{"formula": "LiZnN", "sg": "F-43m", "xc": "HSE06", "computed bandgap energy [eV]": 1.9, "experiment": "band gap = 1.98 eV (photoacoustic spectroscopy)"}
{"formula": "MnZnGe", "sg": "#63", "xc": "r2SCAN", "ΔE_f [eV per atom]": 0.0}